Calculated properties

Crystal & Symmetry & Case & lab value & Functional & Remark & Result \\
\hline
beryllium zinc lead arsenide BeZnPb2As4 & Ama2, no. 40 & - & - & PET-MAD-S 1.6 (machine-learned potential) & - & isotropic shear modulus μ (Hill approximation) 32.47 GPa; VRH Young's modulus 81.71 GPa; max. Γ phonon freq. (computed cell) 524.2 1/cm; total energy with respect to the I-42m-ordered phase 14.05 meV per atom; Poisson's ratio (Hill) 0.258; speed of sound (longitudinal, polycrystalline) 3.904 km s⁻¹ \\
scandium ruthenium antimonide Sc3Ru4Sb & R-3m, no. 166 & - & - & SevenNet-0 (machine-learned potential) & - & isotropic shear modulus μ (Hill approximation) 51.39 GPa; VRH Young's modulus 139.7 GPa; elastic constant C11 227.7 GPa; elastic constant C12 130.8 GPa; elastic constant C13 130.2 GPa; elastic constant C33 252.1 GPa \\
W3Nb & Cmcm & - & - & PET-OMat-S (machine-learned potential) & - & isotropic shear modulus μ (Hill approximation) 104.1 GPa; VRH Young's modulus 275.9 GPa; Poisson's ratio (Hill) 0.325; speed of sound (longitudinal, polycrystalline) 4.994 km s⁻¹; aggregate shear-wave velocity V_S 2.543 km s⁻¹; Debye temperature (elastic) 332.5 K \\
CdHgSSe & Cm, no. 8 & - & - & SevenNet-l3i5 (machine-learned potential) & - & isotropic shear modulus μ (Hill approximation) 13.66 GPa; VRH Young's modulus 37.43 GPa; Poisson's ratio (Hill) 0.369; speed of sound (longitudinal, polycrystalline) 3.270 km s⁻¹; aggregate shear-wave velocity V_S 1.487 km s⁻¹; Debye temperature (elastic) 163.4 K \\
Ru2Ir2Co intermetallic & R3m, no. 160 & - & - & MACE-MPA-0 (machine-learned potential) & - & isotropic shear modulus μ (Hill approximation) 179.4 GPa; VRH Young's modulus 451.3 GPa; elastic constant C11 637.9 GPa; elastic constant C12 217.7 GPa; elastic constant C13 148.6 GPa; elastic constant C33 516.6 GPa \\
calcium tungsten selenide CaWSe4 & I41/a, no. 88 & - & - & PET-MAD-S 1.6 (machine-learned potential) & - & isotropic shear modulus μ (Hill approximation) 13.99 GPa; VRH Young's modulus 37.38 GPa; elastic constant C11 66.13 GPa; elastic constant C12 28.90 GPa; elastic constant C13 27.69 GPa; elastic constant C33 46.52 GPa \\
CdO6SeSr2 & Fm-3m, no. 225 & in the unit cell of Ba2CdSeO6 & - & BEEF-vdW & - & isotropic shear modulus μ (Hill approximation) 27.34 GPa; VRH Young's modulus 73.81 GPa; elastic constant C11 150.8 GPa; elastic constant C12 47.60 GPa; elastic constant C44 17.35 GPa; Poisson's ratio (Hill) 0.350 \\
silver chromium gallium oxide Ag2CrGaO4 & C2/m, no. 12 & - & - & MACE-MPA-0 (machine-learned potential) & - & isotropic shear modulus μ (Hill approximation) 55.63 GPa; VRH Young's modulus 147.7 GPa; Poisson's ratio (Hill) 0.328; speed of sound (longitudinal, polycrystalline) 5.734 km s⁻¹; aggregate shear-wave velocity V_S 2.904 km s⁻¹; Debye temperature (elastic) 416.1 K \\
zirconium manganese rhodium germanide ZrMnRhGe & F-43m, no. 216 & in the unit cell of TiMnRhGe & - & BEEF-vdW & - & isotropic shear modulus μ (Hill approximation) 112.9 GPa; VRH Young's modulus 299.3 GPa; elastic constant C11 436.9 GPa; elastic constant C12 210.2 GPa; elastic constant C44 112.6 GPa \\
Hf2Fe2Zn & Immm & - & - & SevenNet-l3i5 (machine-learned potential) & - & isotropic shear modulus μ (Hill approximation) 33.08 GPa; VRH Young's modulus 92.32 GPa; Poisson's ratio (Hill) 0.396; speed of sound (longitudinal, polycrystalline) 4.112 km s⁻¹; aggregate shear-wave velocity V_S 1.710 km s⁻¹; Debye temperature (elastic) 230.1 K \\
As2Ga3InP2 & R3m, no. 160 & under 8 GPa & - & r2SCAN meta-GGA & - & isotropic shear modulus μ (Hill approximation) 45.73 GPa; VRH Young's modulus 120.1 GPa; elastic constant C11 175.3 GPa; elastic constant C12 74.85 GPa; elastic constant C13 65.88 GPa \\
zirconium palladium oxide ZrPd2O6 & P-31m, no. 162 & - & - & MACE-MPA-0+D3(BJ) (machine-learned potential) & - & isotropic shear modulus μ (Hill approximation) 72.45 GPa; VRH Young's modulus 193.1 GPa; elastic constant C11 299.1 GPa; elastic constant C12 156.0 GPa; elastic constant C13 161.7 GPa; elastic constant C33 206.7 GPa \\
Sc2AuGa3 intermetallic & P3m1, no. 156 & - & - & PET-MAD-S 1.6 (machine-learned potential) & - & isotropic shear modulus μ (Hill approximation) 51.57 GPa; VRH Young's modulus 129.7 GPa; elastic constant C11 169.6 GPa; elastic constant C12 90.09 GPa; elastic constant C13 41.19 GPa; elastic constant C33 136.1 GPa \\
AuGaSe2 & R-3m & - & - & r2SCAN meta-GGA & - & isotropic shear modulus μ (Hill approximation) 14.86 GPa; VRH Young's modulus 41.37 GPa; elastic constant C11 80.95 GPa; elastic constant C12 32.90 GPa; elastic constant C13 40.04 GPa \\
wurtzite HgTe & - & - & HgTe (F-43m): shear modulus 14.7 GPa, Young's modulus 39.4 GPa (290 K, Hill average from single-crystal stiffnesses) & PET-OMat-S+D3(BJ) (machine-learned potential) & - & isotropic shear modulus μ (Hill approximation) 12.96 GPa; VRH Young's modulus 35.17 GPa; elastic constant C11 58.92 GPa; elastic constant C12 35.25 GPa; elastic constant C13 27.28 GPa; elastic constant C33 70.75 GPa \\
alpha-quartz GeO2 & P3121, no. 152 & - & C11 64 GPa (single crystal, Brillouin scattering), C12 22 GPa (single crystal, Brillouin scattering), C13 32 GPa (single crystal, Brillouin scattering); GeO2 (amorphous, vitreous): Young's modulus 45 GPa (77 K); GeO2 (tetragonal, P42/mnm): shear modulus 150 GPa (isotropic average) & DFT (PBEsol) & - & isotropic shear modulus μ (Hill approximation) 24.26 GPa; VRH Young's modulus 59.91 GPa; elastic constant C11 55.71 GPa; elastic constant C12 22.03 GPa; elastic constant C13 23.28 GPa \\
FePt3Co8 intermetallic & P2/m, no. 10 & - & - & EAM (force field) & - & isotropic shear modulus μ (Hill approximation) 52.81 GPa; VRH Young's modulus 145.0 GPa; Poisson's ratio (Hill) 0.373; speed of sound (longitudinal, polycrystalline) 4.476 km s⁻¹; aggregate shear-wave velocity V_S 2.017 km s⁻¹; Debye temperature (elastic) 296.9 K \\
strontium chromium iron phosphide SrCrFeP2 & I-4m2, no. 119 & - & - & PET-OMat-S (machine-learned potential) & - & isotropic shear modulus μ (Hill approximation) 39.75 GPa; VRH Young's modulus 100.6 GPa; elastic constant C11 133.4 GPa; elastic constant C12 51.82 GPa; elastic constant C13 51.50 GPa; elastic constant C33 84.59 GPa \\
Au2SbSe & R-3m, no. 166 & - & - & PET-MAD-S 1.6 (machine-learned potential) & - & isotropic shear modulus μ (Hill approximation) 17.49 GPa; VRH Young's modulus 49.27 GPa; elastic constant C11 112.9 GPa; elastic constant C12 68.42 GPa; elastic constant C13 84.77 GPa; elastic constant C33 108.8 GPa \\
AgF2H & P63/mmc, no. 194 & - & - & Hartree-Fock & - & isotropic shear modulus μ (Hill approximation) 6.40 GPa; VRH Young's modulus 17.86 GPa; elastic constant C11 34.84 GPa; elastic constant C12 20.74 GPa; elastic constant C13 23.77 GPa \\
ScWCr intermetallic & Imma, no. 74 & - & - & MACE-MPA-0 (machine-learned potential) & - & isotropic shear modulus μ (Hill approximation) 55.50 GPa; VRH Young's modulus 147.3 GPa; Poisson's ratio (Hill) 0.327; speed of sound (longitudinal, polycrystalline) 4.820 km s⁻¹; aggregate shear-wave velocity V_S 2.442 km s⁻¹; Debye temperature (elastic) 318.9 K \\
W3Mo4 intermetallic & I4/mmm, no. 139 & - & - & MACE-MPA-0 (machine-learned potential) & - & isotropic shear modulus μ (Hill approximation) 131.3 GPa; VRH Young's modulus 348.3 GPa; elastic constant C11 551.5 GPa; elastic constant C12 222.9 GPa; elastic constant C13 225.1 GPa; elastic constant C33 560.7 GPa \\
Cd2HgSeTe2 & Imm2 & - & - & PET-MAD-S 1.6 (machine-learned potential) & - & isotropic shear modulus μ (Hill approximation) 20.57 GPa; VRH Young's modulus 54.18 GPa; Poisson's ratio (Hill) 0.317; speed of sound (longitudinal, polycrystalline) 3.130 km s⁻¹; aggregate shear-wave velocity V_S 1.619 km s⁻¹; Debye temperature (elastic) 180.3 K \\
Nb & Im-3m & - & shear modulus 37.5 GPa (bcc), Poisson's ratio 0.38 (bcc, 293 K), longitudinal speed of sound 5.122 km/s (cubic, 0 K), transverse speed of sound 2092 m/s, or 2.092 km/s (293 K), Debye temperature 275 K (bcc, 298 K) & DFT-LDA & doubtful & isotropic shear modulus μ (Hill approximation) 22.88 GPa; Poisson's ratio (Hill) 0.443; speed of sound (longitudinal, polycrystalline) 4.947 km s⁻¹; aggregate shear-wave velocity V_S 1.588 km s⁻¹; Debye temperature (elastic) 209.3 K \\